We ran r²SCAN on BaInGa3 (I4mm) and found that its G is 26.1 GPa, its Young's modulus is 66.4 GPa, its negative ratio of transverse to axial strain is 0.27, its mass density is 6.26 g/cm3, its bulk modulus B is 48.6 GPa and its elastic anisotropy (universal index) is 0.51. We ran r²SCAN on Ag2CuS4Sn (I-4) and found that its G is 16.1 GPa, its Young's modulus is 44.7 GPa, its negative ratio of transverse to axial strain is 0.39, its mass density is 4.93 g/cm3, its bulk modulus B is 65.5 GPa and its elastic anisotropy (universal index) is 1.4. When Hf5S8 (C2/m) is calculated with r²SCAN, the G is 46.4 GPa, the Young's modulus is 116 GPa, the negative ratio of transverse to axial strain is 0.25, the mass density is 7.04 g/cm3, the bulk modulus B is 75.9 GPa and the elastic anisotropy (universal index) is 0.19. When IrMgSiZn (P6_3mc) is calculated with r²SCAN, the G is 77.9 GPa, the Young's modulus is 197 GPa, the negative ratio of transverse to axial strain is 0.27, the mass density is 8.32 g/cm3, the bulk modulus B is 134 GPa and the elastic anisotropy (universal index) is 0.30. When Pd5ZnAs (P4/mmm) is calculated with r²SCAN, the G is 57.2 GPa, the Young's modulus is 154 GPa, the negative ratio of transverse to axial strain is 0.34, the mass density is 10.4 g/cm3, the bulk modulus B is 164 GPa and the elastic anisotropy (universal index) is 0.36. When ScHfGa3 (Cmcm) is calculated with r²SCAN, the G is 63.0 GPa, the Young's modulus is 158 GPa, the negative ratio of transverse to axial strain is 0.25, the mass density is 8.06 g/cm3, the bulk modulus B is 102 GPa and the elastic anisotropy (universal index) is 1.4. We ran r²SCAN on K3O8P2Tm (P2_1/m) and found that its G is 37.8 GPa, its Young's modulus is 94.3 GPa, its negative ratio of transverse to axial strain is 0.25, its mass density is 4.14 g/cm3, its bulk modulus B is 59.8 GPa and its elastic anisotropy (universal index) is 0.47. When Ca2MgIr2Sn3 (Cm) is calculated with r²SCAN, the G is 38.9 GPa, the Young's modulus is 99.5 GPa, the negative ratio of transverse to axial strain is 0.28, the mass density is 7.89 g/cm3, the bulk modulus B is 74.3 GPa and the elastic anisotropy (universal index) is 0.59. We ran r²SCAN on dicopper oxide (Cu2O) (Imma) and found that its G is 18.8 GPa, its Young's modulus is 51.0 GPa, its negative ratio of transverse to axial strain is 0.35, its mass density is 6.07 g/cm3, its bulk modulus B is 35.9 GPa and its elastic anisotropy (universal index) is 13. Experiment gives Cu2O (Cu2O type, Pn-3m) a Poisson's ratio of 0.453 (293 K, Hill average from single-crystal elastic constants, ultrasonic pulse). Experiment gives Cu2O (Pn-3m) a shear modulus of 10.3 GPa (single crystal, ultrasonic). Experiment gives Cu2O (cubic cuprite-type, Pn-3m) a bulk modulus of 114.4 GPa. Experiment gives Cu2O (cuprite, Pn-3m) a Young's modulus of 30.12 GPa. Experiment gives Cu2O (phase not stated) a density of 6 g/cm³ (cubic crystals). We ran r²SCAN on ZrS2 (Fd-3m) and found that its G is 29.8 GPa, its Young's modulus is 73.0 GPa, its negative ratio of transverse to axial strain is 0.22, its mass density is 3.60 g/cm3, its bulk modulus B is 43.8 GPa and its elastic anisotropy (universal index) is 0.42. When ZrS2 (C6 (CdI2 type), P-3m1) is measured, the density is 3.87 g/cm³ (298 K). When ZrS2 (P-3m1) is measured, the bulk modulus is 32.7 GPa (powder, synchrotron XRD without pressure medium). When PdRh2Ta (P4/mmm) is calculated with r²SCAN, the G is 128 GPa, the Young's modulus is 332 GPa, the negative ratio of transverse to axial strain is 0.29, the mass density is 14 g/cm3, the bulk modulus B is 266 GPa and the elastic anisotropy (universal index) is 0.36. We ran r2SCAN+rVV10 on Br9CsHf2 (P2/c) and found that its G is 8.1 GPa, its Young's modulus is 20.3 GPa, its negative ratio of transverse to axial strain is 0.25, its mass density is 5.06 g/cm3, its bulk modulus B is 13.2 GPa and its elastic anisotropy (universal index) is 0.34.